DFT results

1. Pb4Ti2Sb2O13 (Imm2), +1.5% equibiaxial strain in (100): LDA CBM effective mass 0.30 m_0
2. Al4Se3S (P3m1), -1% equibiaxial strain in (0001): PET-OMAD-S+D3(BJ) (machine-learned potential) lowest ω_opt(Γ) (< 0 if imaginary) 30.31 1/cm
3. SiGeO4 (P1), 4 GPa: SCAN hole eff. mass (directional harmonic avg.) 2.333 m_0
4. In3AlP4 (R3m), -2% equibiaxial strain in (0001): GFN1-xTB (tight binding) strain energy per atom 8.155 meV atom⁻¹, mean in-plane normal stress in the tension-positive convention -2.614 GPa
5. Zn7S2Se5 (R3m), [0001] axis strained uniaxially by +1.5%: GGA-PBE average volume per atom 22.8 Å³/atom
6. Ga4AlP5 (Cm), +1% equibiaxial strain in (001): GGA-PBE computed lowest direct band-gap energy E_dir 1.664 eV
7. hexagonal AgNiO2 (P6_3/mmc): LDA+U average volume per atom 10.6 Å³/atom [experiment: AgNiO2 (R-3m): volume 11.45 Å³/atom (diffraction)]
8. NbMoCo4 (F-43m): GGA-PBEsol (remark: without LO-TO splitting) maximum zone-center phonon frequency (no LO-TO splitting) 391 1/cm
9. NaEuCd2 (P4/mmm), with the lattice vectors of NaEuTl2: GGA-PBEsol (remark: doubtful) average Fermi velocity 3.529 10⁵ m/s, spin polarization near EF 6.37 %
10. Ag2NiMo2O8 (P-1): PBE+U net magnetization 0.15 μB per atom
11. Au2ClI (P3m1): PET-MAD-S 1.6 (machine-learned potential) (remark: without LO-TO splitting) maximum zone-center phonon frequency (no LO-TO splitting) 237 1/cm
12. 211 MAX phase Ti2AlC, 12 GPa: GGA-PBE (remark: without LO-TO splitting) maximum zone-center phonon frequency (no LO-TO splitting) 686 1/cm
13. In2BSb3 (P-3m1): r²SCAN DOS near EF (about ±0.2 eV) 0.420 states/eV per atom
14. simple cubic Sn: PET-OMAD-S (machine-learned potential) average volume per atom 27.8 Å³/atom [experiment: Sn (I41/amd): volume 27.06 Å³/atom (298 K, diffraction)]
15. NiCu3Al4 (P4/mmm), +1.5% biaxial strain in (110), no Poisson relaxation: vdW-DF-C09 computed bandgap 0.00 eV
16. Pb8SeTe7 (C2/m), [010] axis strained uniaxially by +0.8%: LDA CBM effective mass 0.12 m_0
17. Ni2SnBi (P-6m2), 4 GPa: GGA-PBEsol average volume per atom 17.2 Å³/atom
18. CeAg2Ga2 (I4/mmm): GGA-PBE computed bandgap 0.00 eV
19. AuCuSnBi (P3m1): GGA-PBEsol (remark: without LO-TO splitting) maximum zone-center phonon frequency (no LO-TO splitting) 196 1/cm
20. Sn2Bi2Se5 (Cm): PET-OMat-S (machine-learned potential) average volume per atom 30.5 Å³/atom
21. InGaS2 (P-3m1): PET-OMAD-S+D3(BJ) (machine-learned potential) ΔEf -0.63 eV/atom
22. CdMgBr2I2 (Pmm2): MACE-MPA-0+D3(BJ) (machine-learned potential) ΔEf -1.23 eV/atom
23. ScNbH2 (Pmmm), +1.2% equibiaxial strain in (100): PET-MAD-S 1.6 (machine-learned potential) (remark: without LO-TO splitting) maximum zone-center phonon frequency (no LO-TO splitting) 1486 1/cm
24. HfZn2Ga (P4/mmm): r²SCAN elastic-constant Debye temperature TD 364.0 K